In the lab, TiO2 (P42/mnm) shows a volume of 10.40 Å³/atom (diffraction). At the PET-OMat-S (machine-learned potential) level, columbite TiO2 shows an atomic volume of 10.5 Å³ per atom.
According to PET-OMAD-S (machine-learned potential), GaIn10Ge in No. 5 has an atomic volume of 24.4 Å³ per atom.
As measured, NbC (Fm-3m) has a volume of 11.16 Å³/atom (diffraction). According to GGA-PBEsol, rock-salt NbC in Fm-3m has an atomic volume of 11.0 Å³ per atom.
At the PBE+D3(BJ) level, V2Hf3Se10 in No. 164 (+1.5% biaxial strain in the (0001) plane) shows an atomic volume of 22.6 Å³ per atom.
At the rev-vdW-DF2 level, PtSiCSn in P3m1 shows an atomic volume of 16.3 Å³ per atom.
At the CHGNet 0.3.0 (machine-learned potential) level, MnLi2O2F in No. 9 shows an atomic volume of 9.3 Å³ per atom.
According to MACE-MPA-0 (machine-learned potential), PdNi in No. 194 has an atomic volume of 13.4 Å³ per atom.
At the SevenNet-0 (machine-learned potential) level, ZnAlInO4 in No. 160 (-1% biaxial strain in the (0001) plane) shows an atomic volume of 11.5 Å³ per atom.